{"formula": "LuGe2", "sg": "Cmmm", "case": "+2% biaxial strain in the (100) plane", "xc": "PBEsol", "volume [Å³/atom]": 19.8}
{"formula": "corundum-type Ga2O3", "case": "at 2 GPa", "experiment": "Ga2O3 (C2/m) at ambient pressure: volume = 10.44 Å³/atom (273 K, diffraction)", "xc": "PBEsol", "volume [Å³/atom]": 9.6}
{"formula": "AlBNP", "sg": "P3m1", "xc": "r2SCAN+rVV10", "volume [Å³/atom]": 13.2}
{"formula": "L12 Ni3Mn", "sg": "Pm-3m", "case": "-0.5% biaxial strain in the (111) plane", "experiment": "unstrained Ni3Mn (Pm-3m): volume = 11.60 Å³/atom (diffraction)", "xc": "MACE-MPA-0 (machine-learned potential)", "volume [Å³/atom]": 11.4}
{"formula": "In2ScAlN4", "sg": "I-4", "xc": "r²SCAN", "volume [Å³/atom]": 13.9}
{"formula": "LiMo3S6", "sg": "P-3m1", "case": "at 4.5 GPa", "xc": "PBE+D3(BJ)", "volume [Å³/atom]": 15.0}
{"formula": "Al4Bi2AsSb", "sg": "P-42m", "xc": "r²SCAN", "volume [Å³/atom]": 28.9}
{"formula": "face-centered cubic Ir", "experiment": "volume = 14.15 Å³/atom (diffraction)", "xc": "r²SCAN", "volume [Å³/atom]": 14.3}
{"formula": "C", "sg": "R-3m", "case": "-0.5% uniaxial strain along [1-100]", "experiment": "unstrained C (Fd-3m): volume = 5.67 Å³/atom (303 K, diffraction)", "xc": "rev-vdW-DF2", "volume [Å³/atom]": 9.0}
{"formula": "NbTiAlC", "sg": "P-3m1", "xc": "PBEsol", "volume [Å³/atom]": 14.0}
{"formula": "GeZrO4", "sg": "P21/c", "experiment": "GeZrO4 (I41/a): volume = 10.41 Å³/atom (diffraction)", "xc": "rigid-ion Morse (force field)", "volume [Å³/atom]": 11.0}
{"formula": "fluorite-type SiO2", "experiment": "SiO2 (P3121): volume = 12.58 Å³/atom (diffraction)", "xc": "BKS (force field)", "volume [Å³/atom]": 6.8}
{"formula": "GeSb2Te4", "sg": "I-4m2", "xc": "rVV10", "volume [Å³/atom]": 33.3}
{"formula": "Pd2Au3Ag", "sg": "C2/m", "case": "+1% biaxial strain in the (001) plane", "xc": "PBEsol", "volume [Å³/atom]": 16.2}
{"formula": "layered perovskite Sr2MoO4", "sg": "I4/mmm", "case": "at 2 GPa", "xc": "PBEsol", "volume [Å³/atom]": 13.6}
{"formula": "Ru4PtCu4Al3", "sg": "Cm", "case": "-1% biaxial strain in the (001) plane", "xc": "PBE", "volume [Å³/atom]": 13.4}
{"formula": "TaNi2", "sg": "I4/mmm", "experiment": "volume = 13.11 Å³/atom (diffraction)", "xc": "PBEsol", "volume [Å³/atom]": 12.8}
{"formula": "Na3Li3Cl4I2", "sg": "P2/m", "case": "-3% biaxial strain in the (100) plane", "xc": "PET-MAD-S 1.6+D3(BJ) (machine-learned potential)", "volume [Å³/atom]": 21.2}
{"formula": "wurtzite InP", "experiment": "InP (F-43m): volume = 25.03 Å³/atom (diffraction)", "xc": "r²SCAN", "volume [Å³/atom]": 25.7}
{"formula": "LaLuS3", "sg": "C2/m", "xc": "MACE-MPA-0 (machine-learned potential)", "volume [Å³/atom]": 24.8}
{"formula": "fluorite-type CoSi2", "experiment": "volume = 12.87 Å³/atom (diffraction)", "xc": "revPBE", "volume [Å³/atom]": 13.0}
{"formula": "Nb2CSi", "sg": "Pmmn", "xc": "PBE", "volume [Å³/atom]": 14.3}
{"formula": "Ca2CuNiO6", "sg": "P4/mmm", "xc": "SevenNet-l3i5 (machine-learned potential)", "volume [Å³/atom]": 11.0}
{"formula": "ZrO2", "sg": "P42/nmc", "experiment": "volume = 11.16 Å³/atom (diffraction)", "xc": "r²SCAN", "volume [Å³/atom]": 11.3}
{"formula": "chalcostibite CuSbS2", "case": "+1.6% biaxial strain in the (001) plane", "experiment": "unstrained CuSbS2 (Pnma): volume = 20.70 Å³/atom (diffraction)", "xc": "MACE-MPA-0+D3(BJ) (machine-learned potential)", "volume [Å³/atom]": 20.5}
{"formula": "6H-SiC", "sg": "P63mc", "experiment": "volume = 10.36 Å³/atom (6-layer polytype, diffraction)", "xc": "GFN1-xTB (tight binding)", "volume [Å³/atom]": 11.3}
{"formula": "L12 TaCo3", "experiment": "volume = 12.36 Å³/atom (diffraction)", "xc": "PBE", "volume [Å³/atom]": 12.0}
{"formula": "TaVO5", "sg": "I4mm", "experiment": "TaVO5 (Pnma): volume = 16.19 Å³/atom (diffraction)", "xc": "MACE-MPA-0 (machine-learned potential)", "volume [Å³/atom]": 17.6}
{"formula": "InGaNAs", "sg": "Cm", "xc": "PBEsol", "volume [Å³/atom]": 18.8}
{"formula": "Ge5Si11", "sg": "Pm", "xc": "r²SCAN", "volume [Å³/atom]": 20.9}
{"formula": "Co3Cu3Cd2N2", "sg": "P-4m2", "xc": "PBE", "volume [Å³/atom]": 11.9}
{"formula": "L12 ZrIr3", "sg": "Pm-3m", "experiment": "volume = 15.33 Å³/atom (diffraction)", "xc": "PBE", "volume [Å³/atom]": 15.7}